Computed values

Task: estimate the DFT-LDA result for YCl3 in C2/m.
Answer: energy of formation -2.5 eV/atom
As measured, YCl3 (C2/m) has a formation enthalpy of -234.8 kcal/mol, or -2.545 eV/atom (298 K, solution calorimetry).

Task: estimate the r²SCAN+D4 result for chalcopyrite TlCuSe2.
Answer: energy of formation -0.3 eV/atom
As measured, it has a formation enthalpy of -97.91 kJ/mol (298 K, EMF with Cu4RbCl3I2 solid electrolyte).

Task: estimate the MS2 result for ErPt2 in Fd-3m.
Answer: energy of formation -1.1 eV/atom
In experiments on it, the formation enthalpy is -323.3 kJ/mol (powder, direct synthesis calorimetry).

Q: What does r²SCAN+D4 give for tetragonal ThOS (thorium oxysulfide) in P4/nmm, No. 129?
A: The energy of formation is -3.4 eV/atom.

Task: estimate the r²SCAN+D4 result for chalcostibite copper antimony disulfide.
Answer: energy of formation -0.3 eV/atom
When it is measured, the formation enthalpy is -127 kJ/mol, or -0.329 eV per atom (at 298 K, by electromotive force measurements).

Task: estimate the MS2 result for calcite-type vanadium borate.
Answer: energy of formation -2.5 eV/atom

Q: What does RPBE give for calcite CaCO3 in R-3c?
A: The energy of formation is -2.1 eV/atom.
Measurements on it find a formation enthalpy of -1207 kJ/mol (trigonal).

Q: What does r²SCAN0 give for antifluorite rubidium sulfide in Fm-3m, No. 225?
A: The energy of formation is -1.2 eV/atom.
Measurements on it find a formation enthalpy of -83.2 kcal/mol (298 K).

Task: estimate the r²SCAN0 result for orthorhombic dimolybdenum carbide.
Answer: energy of formation -0.1 eV/atom
Experimentally, it has a formation enthalpy of -52.3 kJ/mol (orthorhombic, 298 K).

Task: estimate the BLYP result for monoclinic GaBr3 (gallium tribromide) in P21/c, No. 14 (remark: it relaxed far from the starting structure).
Answer: energy of formation -0.9 eV/atom
Measurements on GaBr3 (phase not stated) find a formation enthalpy of -92.4 kcal/mol (298 K).

Task: estimate the HSE06, corrected for spin-orbit coupling result for MgCu2-type HfMo2.
Answer: energy of formation -0.2 eV/atom
In the lab, it shows a formation enthalpy of -19.2 kJ/mol (powder, high-temperature direct synthesis calorimetry).

Q: What does optB86b-vdW give for monoclinic SeCl4 (selenium tetrachloride) in C2/c, No. 15?
A: The energy of formation is -0.6 eV/atom.
In the lab, SeCl4 (C2/c) shows a formation enthalpy of -0.38 eV/atom (298 K).

Q: What does BEEF-vdW, with its ensemble's spread give for LiBO2 in P21/c?
A: The energy of formation is -2.4 eV/atom.
Experiment gives it a formation enthalpy of -1022 kJ/mol, or -2.648 eV per atom (at 298 K).

Q: What does optB86b-vdW give for monoclinic HfB2O5 in P21/c, No. 14?
A: The energy of formation is -3.0 eV/atom.

Task: estimate the BLYP result for B11 TiAu in P4/nmm, No. 129.
Answer: energy of formation -0.4 eV/atom

Task: estimate the vdW-DF2 result for CdO in Fm-3m.
Answer: energy of formation -1.2 eV/atom
Experiment gives it a formation enthalpy of -61.7 kcal/mol (monteponite, 298 K).

Q: What does HSE give for L12 TaRh3 in Pm-3m?
A: The energy of formation is -0.8 eV/atom.

Task: estimate the r²SCANh result for C1b MnPtSn.
Answer: energy of formation -0.6 eV/atom

Q: What does r²SCAN, corrected for spin-orbit coupling give for PtHg2 in P4/mmm?
A: The energy of formation is -0.1 eV/atom.
In experiments on PtHg2 (P4/mmm), the formation enthalpy is -5.5 kcal/mol.

Task: estimate the r²SCAN+rVV10 result for full-Heusler Co2FeGa.
Answer: energy of formation -0.3 eV/atom
Experimentally, Co2FeGa (Fm-3m) has a formation enthalpy of -103 kJ/mol (give or take 0.027, at 298 K, by direct synthesis calorimetry).

Task: estimate the optB86b-vdW result for hexagonal tetraphosphorus decaoxide.
Answer: energy of formation -2.0 eV/atom
When it is measured, the formation enthalpy is -713.2 kcal/mol (hexagonal (H form), 298 K).

Q: What does PBE0 give for zinc-blende beryllium sulfide in F-43m, No. 216?
A: The energy of formation is -1.2 eV/atom.
As measured, it has a formation enthalpy of -56.1 kcal/mol, or -1.22 eV/atom (sphalerite, powder).

Task: estimate the PBE+D3 result for B1 strontium oxide.
Answer: energy of formation -2.9 eV/atom
As measured, SrO (Fm-3m) has a formation enthalpy of -592 kJ/mol (NaCl type, 298 K).

Task: estimate the rev-vdW-DF2 result for C15 PrPt2.
Answer: energy of formation -1.0 eV/atom